Calculated properties

At the HSE level, Ga1 P1 S1 Zn1 in No. 160 shows a computed minimum direct band gap of 2.85 eV and a computed energy gap including spin-orbit interaction of 2.75 eV.
According to r²SCAN, C1 K1 N1 in No. 123 has a computed minimum direct band gap of 3.27 eV.
At the r²SCANh level, Ca4ScO4N in I4/mmm shows a computed minimum direct band gap of 2.05 eV, a ρ_calc of 3.57 g/cc and a formation energy with respect to competing phases of 72 meV/atom.
At the r²SCAN level, Mo1 N6 Zr3 in No. 73 shows a computed minimum direct band gap of 0.76 eV.
According to r²SCAN, Ge1 In1 N3 Zn1 in No. 169 has a computed minimum direct band gap of 1.14 eV.
At the r²SCAN+U level, Ce1 Cr1 Mn1 O6 Sr1 in No. 4 shows a computed minimum direct band gap of 0.41 eV.
According to r²SCAN, rutile FeO₂ has a computed minimum direct band gap of 1.21 eV.
Experimentally, N2 Zn3 (cubic anti-bixbyite, Ia-3) has an optical gap of 1.35 eV (film, optical transmittance and reflectance). According to r²SCAN, N2 Zn3 in No. 166 (no spin) has a computed minimum direct band gap of 0.52 eV.
At the HSE level, ordered Mg₀.₇₅Zn₀.₂₅O in No. 221 shows a computed minimum direct band gap of 5.29 eV.
In experiments on Cr1 O4 Pb1 (P21/c), the band gap is 2.3 eV. At the HSE level, Cr1 O4 Pb1 in No. 14 shows a computed minimum direct band gap of 3.05 eV.
According to r²SCANh, rhombohedral perovskite HgTiO₃ in No. 161 has a computed minimum direct band gap of 2.65 eV, a computed energy gap including spin-orbit interaction of 2.59 eV, a ρ_calc of 8.63 g/cc and a formation energy with respect to competing phases of 68 meV/atom.
According to HSE, Be1 O6 V2 in No. 5 has a computed minimum direct band gap of 3.92 eV, a ρ_calc of 2.53 g/cc and a formation energy with respect to competing phases of -28 meV/atom.